formula; space group; system; theory; remark; result; measured
IrC4N2H4Br2; No. 65; -; r²SCAN+rVV10; doubtful; unit-cell parameter c 3.716 Å; -
Nb2C; P-3m1; +2.25% biaxial strain in the (10-10) plane, other dimensions held; LAK; -; "electronic density of states near the Fermi level (within about 0.2 eV) 0.277 states/eV per atom; mean magnitude of the group velocity on the Fermi surface 3.779 10⁵ m/s"; -
AgIn3Ni8; No. 160; (10-10)-plane biaxial strain: +0.5%; PET-OMat-S (machine-learned potential); -; volume 13.8 Å^3/atom; -
Cr2SbTe6; No. 162; -; SevenNet-l3i5 (machine-learned potential); doubtful: it relaxed to a cell whose proportions differ from the given one's by over 8%; "Voigt–Reuss–Hill shear modulus 5.81 GPa; E_VRH 15.59 GPa; elastic modulus C11 41.02 GPa; elastic modulus C12 15.58 GPa; elastic modulus C13 13.25 GPa; elastic modulus C33 12.89 GPa"; -
Li7Pt; No. 225; (001)-plane biaxial strain: +2%; r2SCAN; doubtful; volume 15.5 Å^3/atom; -
Na2PbSiSe4; I-42m; -; vdW-DF-C09; doubtful: it includes the strain energy of another functional's geometry; ΔE_f -0.68 eV atom⁻¹; -
C6H10O6; No. 5; at p = 4 GPa; r²SCAN+D3(BJ); -; volume 7.5 Å^3/atom; C6H10O6 (C2) at ambient pressure: volume = 9.23 Å³/atom (296 K, diffraction)
LuO3Y; No. 62; (100)-plane biaxial strain: +3%; r2SCAN; -; calculated energy gap 4.52 eV; -
Hf2Se6Ti; No. 12; uniaxially strained by +0.5% along [010]; HSE06+D3; -; "longest Se bond length in the first coordination shell 2.669 Å; mean transverse normal strain -0.102 %"; -
NaPuCO5; P63/mmc; +1.2% biaxial strain in the (11-20) plane; PBEsol; -; electron effective mass m* 4.76 m_e; -
Li2NaS6Y3; No. 12; -; r2SCAN; doubtful; electron effective mass m* 0.51 m_e; -
AlLuSe4Zn; No. 82; -; PBEsol; -; calculated energy gap 2.29 eV; -
C8H5NiS5; No. 4; -; HISS; -; net magnetization 0.05 μB per atom; -
Nb2PdTe6; No. 12; uniaxially strained by -3% along [010]; HSE06; -; calculated energy gap 0.00 eV; -
Ag2AuF6Ga; No. 12; -; LDA; -; ΔE_f -1.83 eV atom⁻¹; -
Gd3O7Sb; No. 63; -; r2SCAN; -; largest local magnetic moment (spin contribution) 6.748 Bohr magnetons; -